{"formula": "intermetallic ScSn3", "sg": "Pm-3m", "case": "non-spin-polarized", "xc": "r2SCAN+rVV10", "modulus of rigidity [GPa]": 10.1, "E [GPa]": 28.8}
{"formula": "hR24-WB3", "sg": "R-3m", "case": "(01-12) surface", "xc": "r2SCAN", "WF [eV]": 5.40}
{"formula": "Cu1 La16 O16 S8 Se3(023) surface", "sg": "Cm", "xc": "r2SCAN", "surface formation energy [J/m²]": 0.69}
{"formula": "Ca2CdSb2 (calcium cadmium antimonide)", "sg": "Pnma", "xc": "r2SCAN+rVV10", "V/N [Å3/atom]": 29.3, "experiment": "volume 29.25 Å³/atom (120 K, diffraction)"}
{"formula": "intermetallic Er2Co2Sn(061) surface", "sg": "Cmmm", "xc": "r2SCAN", "surface formation energy [J/m²]": 1.35}
{"formula": "LiSi2N3", "sg": "Cmc21", "xc": "r2SCAN", "calculated energy band gap [eV]": 5.75, "experiment": "optical gap 6.4 eV (the energy of exciton creation, at an unstated temperature, by diffuse reflectance)"}
{"formula": "Cu2MgSiS4", "sg": "Pmn21", "xc": "r2SCAN+rVV10", "V/N [Å3/atom]": 18.4, "experiment": "volume 18.83 Å³/atom (293 K, diffraction)"}
{"formula": "Ca2Ga3", "sg": "Fdd2", "xc": "BEEF-vdW", "formation energy per atom [eV/atom]": -0.46}